First-principles data

| Compound | Space group | Case | experiment | Theory | Result |
|---|---|---|---|---|---|
| tetragonal Ag2BeGeO4 | I-4 | - | - | phonons at Γ and the response to a field (r2SCAN) | static permittivity, as AMSET was given it 10.4; polar phonon's effective energy 42 meV |
| monoclinic ordered AgGaTe1.5Se0.5 | C2 | - | - | r2SCAN+rVV10 | lattice thermal conductivity in its best direction at 300 K by the Boltzmann equation in r2SCAN 1.10 W/(m K) |
| monoclinic ZrSe3(001) | P21/m | - | - | r2SCAN+rVV10 | surface energy 0.2 J/m² |
| Hf2NbC3 | Immm | - | - | DFT (r2SCAN) | density 11.18 g/cm³; energy above competing phases 2 meV/atom; cohesive energy 7.95 eV/atom; states at Fermi level 0.25 per eV per atom |
| orthorhombic SrPt3O6 | Cmmm | - | - | DFT (r2SCAN) | formation energy -1.2 eV per atom |
| tetragonal Cd2GeS4 | I-42m | - | - | hybrid DFT (HSE06) | volume 26 Å³ per atom |
| scheelite-type ScVO4 | I41/a | - | ScVO4 (I41/amd): density 3600 kg/m³ | DFT (r2SCAN) | density 4.25 g/cm³; energy above competing phases 24 meV/atom; cohesive energy 6.46 eV/atom |
| orthorhombic NbVCo | Amm2 | - | - | DFT (r2SCAN) | bulk modulus 195 GPa |
| perovskite CaMnO3 | Pnma | - | formation enthalpy -1238 kJ/mol (powder) | DFT (r2SCAN) | formation energy -2.6 eV per atom |
| Li5YS4 | Immm | (121) surface | - | DFT (r2SCAN) | surface energy 0.5 J/m² |
| rhombohedral HfNbC2 | R-3m | - | - | DFT (r2SCAN) | volume 12 Å³ per atom |
| monoclinic Fe7GaAl4(102) | Cm | - | - | DFT (r2SCAN) | surface energy 1.9 J/m² |
| monoclinic ZnAuGaS3 | Cm | - | - | G0W0 with spin-orbit coupling | calculated band gap 1.5 eV |
| rhombohedral LaGaSe2(0001) | R-3m | - | - | DFT (r2SCAN) | surface energy 0.1 J/m² |
| wurtzite MgS | P63mc | - | - | Boltzmann equation in r2SCAN | share of the lattice thermal conductivity that is tunnelling between modes at 300 K by the Boltzmann equation in r2SCAN 0.18 %; ratio of the best direction's lattice thermal conductivity to the worst's at 300 K by the Boltzmann equation in r2SCAN 1.06; lattice thermal conductivity in its worst direction at 300 K by the Boltzmann equation in r2SCAN 39.77 W/(m K); mean width of the phonons, as a share of their frequency, at 300 K by the Boltzmann equation in r2SCAN 0.63 %; mean lattice thermal conductivity at 300 K by the Boltzmann equation in r2SCAN 40.59 W/(m K); mean lattice thermal conductivity in r2SCAN at 300 K in grains of 20 nm 9.55 W/(m K) |
| trigonal LaPtBr | P-3m1 | wavelength: 530, thickness: 600, diameter: 10, bias: 0.5, gap: HSE06, bands: hse06 | - | AMSET (on HSE06's bands) | mobility of electrons in the photodiode 1.7 cm²/(V s); mobility of holes in the photodiode 1.9 cm²/(V s) |